DFT results

Task: estimate the DFT (r2SCAN) result for AlBO3 (P6322).
Answer: calculated direct gap E_g^dir 4.86 eV

Q: What does HSE06, with r²SCAN's spin-orbit correction give for CsZnInAs2 (Pnma) (wavelength: 940, thickness: 600, diameter: 5, bias: 1.2, gap: HSE06, bands: hse06)?
A: The calculated photodiode E_g is 0.72 eV.

Q: What does DFT (r2SCAN) give for FeCoNi2 (P4/mmm)?
A: The E_f is -0.1 eV/atom.

Task: estimate the DFT (r2SCAN) result for NaTaO2 (P-6m2).
Answer: modulus of rigidity 110 GPa and Young's modulus 271 GPa

Q: What does r²SCAN+rVV10 give for Be4AsTe3 (I-42m)?
A: The modulus of rigidity is 29 GPa and the Young's modulus is 75 GPa.

Task: estimate the hybrid DFT (HSE06) result for Mg6NiO8 (Fm-3m).
Answer: calculated direct gap E_g^dir 3.68 eV, crystallographic density D_x 3.83 g/cm³ and formation energy ΔE_cp relative to the most competing phases 14 meV per atom

Task: estimate the HSE06+D3 result for InS (R-3m).
Answer: cell volume per atom 25 Å³ per atom
Experimentally, InS (Pnnm) has a volume of 23.29 Å³/atom (diffraction).

Q: What does DFT (r2SCAN) give for CaPb5 (Cmmm)?
A: The modulus of rigidity is 9 GPa and the Young's modulus is 26 GPa.

Task: estimate the r²SCAN+rVV10 result for the (010) surface of Ag2GaVO2(AsO4)2 (Pna21).
Answer: surface energy σ 0.8 J/m2

Task: estimate the DD-r²SCANH result for Be2B2O5 (Cmc21).
Answer: excess of the smallest direct bandgap over the fundamental bandgap at the DD-r2SCANH level 0.21 eV

Q: What does hybrid DFT (HSE06) give for NaMoO2 (P-1)?
A: The calculated electronic band gap is 1.8 eV.

Task: estimate the DFT (r2SCAN) result for CuAu-I ordered InGaAs2.
Answer: cell volume per atom 26 Å³ per atom

Q: What does DFT (r2SCAN) give for anti-La2O3-type Mg3N2?
A: The E_f is -0.8 eV/atom.
Measurements on Mg3N2 (Ia-3) find a formation enthalpy of -463.2 kJ/mol (298 K).

Q: What does Boltzmann equation in PBEsol give for zircon LuVO4 (temperature: 300)?
A: The mean κ_L at 300 K (BTE, PBEsol) is 6.13 W m⁻¹ K⁻¹, the lattice thermal conductivity along the least conductive direction at 300 K (BTE, PBEsol) is 5.77 W m⁻¹ K⁻¹, the lattice thermal conductivity anisotropy κ_max/κ_min at 300 K (PBEsol, BTE) is 1.19, the average fractional linewidth Γ/ω at T = 300 K from the phonon BTE with PBEsol force constants is 2.60 % and the fraction of lattice thermal conductivity due to wave-like tunneling at 300 K from the Boltzmann transport equation with PBEsol is 6.00 %.
In experiments on it, the thermal conductivity is 7.5 W/(m K) (single crystal, along a, undoped, approximate literature average).

Task: estimate the DFT (r2SCAN) result for SrPbHf2O6 (Pmn21).
Answer: net magnetization 0.0 μB per atom

Task: estimate the evGW0 result for YAlH6 (R-3m).
Answer: calculated electronic band gap 4.1 eV

Task: estimate the r²SCAN+U result for Fe2TiO5 (Cmc21).
Answer: crystallographic density D_x 4.35 g/cm³ and formation energy ΔE_cp relative to the most competing phases 19 meV per atom
Experimentally, Fe2TiO5 (pseudobrookite, Cmcm) has a density of 4.39 g/cm³.

Task: estimate the r²SCAN+rVV10 result for the AgBiSe2 (111) surface (Fd-3m).
Answer: surface energy σ 0.6 J/m2

Q: What does r²SCAN+rVV10 give for Lu2HfS5 (C2/m)?
A: The B_0 is 50 GPa.

Task: estimate the DFT (r2SCAN) result for Ir2B3 (P63/mmc) (wavelength: 633, thickness: 10).
Answer: CIE 1976 colour parameter b* 2, C* 3, solar absorption efficiency of a flat surface 42 %, visible light transmittance of a film 10 nm thick 28 %, width of the photon-energy range with indefinite permittivity 0.00 eV and reflectivity difference ΔR between polarisations at λ = 633 nm 24 points

Task: estimate the DFT (r2SCAN) result for K2CoPt2S4 (C2/m).
Answer: B_0 31 GPa

Task: estimate the DFT (r2SCAN) result for PtRh3O7 (P-1).
Answer: crystallographic density D_x 8.68 g/cm³, formation energy ΔE_cp relative to the most competing phases 75 meV per atom and cohesive energy (E_coh) 4.61 eV/atom

Q: What does DFT (r2SCAN) give for ZrRhAs (F-43m)?
A: The crystallographic density D_x is 7.98 g/cm³, the formation energy ΔE_cp relative to the most competing phases is 9 meV per atom and the cohesive energy (E_coh) is 5.82 eV/atom.

Task: estimate the r²SCAN+rVV10 result for the (201) surface of Ca4(O2)F6 (Cmmm) (remark: may be polar).
Answer: surface energy σ 0.7 J/m2

Task: estimate the r²SCAN+U result for KFe3Ti3NbO12 (R3).
Answer: B_0 190 GPa

Task: estimate the DFT (r2SCAN) result for double perovskite La2MgHfO6 (temperature: 600).
Answer: lattice thermal conductivity along [001] at 600 K obtained by solving the BTE with r2SCAN force constants 2.36 W m⁻¹ K⁻¹

Task: estimate the DFT (r2SCAN) result for Be3Al5B4 (P-43m) (spin-orbit: if heavy).
Answer: ω_log 23.7 meV, intrinsic London penetration depth from r²SCAN, with any correction for spin-orbit coupling 46 nm, intrinsic coherence length ξ_0 (r²SCAN, SOC-corrected where applicable) 7104 nm and λ × mean-squared phonon energy from r2SCAN (SOC correction included, if any) 649 meV²

Q: What does an index that was given by hand give for Bi2O2Se (I4/mmm) (gap: HSE06, wavelength: 248, period: 100, width: 30, height: 150) (remark: with an index that was given by hand)?
A: The wire-grid polarizer transmittance at 248 nm is 41 %, the 248 nm refractive index (RI) of the film is 2.78 and the extinction coefficient k of the film at 248 nm is 1.59.

Task: estimate the DFT (r2SCAN) result for Ir2Al3 (I4/mmm).
Answer: crystallographic density D_x 11.12 g/cm³, formation energy ΔE_cp relative to the most competing phases 106 meV per atom, cohesive energy (E_coh) 5.84 eV/atom and density of states at the Fermi energy 0.36 per eV per atom

Task: estimate the r²SCAN+rVV10 result for ZrTiO4 (P2/c).
Answer: pressure derivative of the average refractive index (dn/dP) -0.01 10⁻³ per GPa, max. stress optical coefficient (SOC) 12.85 per TPa, maximum M_2 (longitudinal acoustic mode) 2.54 10⁻¹⁵ s³/kg and largest Brillouin scattering figure of merit n⁷p²/ρv 153 10⁻⁹ m² s/kg

Q: What does r²SCAN, of the electrons alone, at long wavelengths give for WMoO6 (P21/c)?
A: The birefringence is 0.424 and the optical index n is 2.333.

Q: What does DFT (r2SCAN) give for SrTa2Si4O14 (Cm)?
A: The net magnetization is 0.0 μB per atom.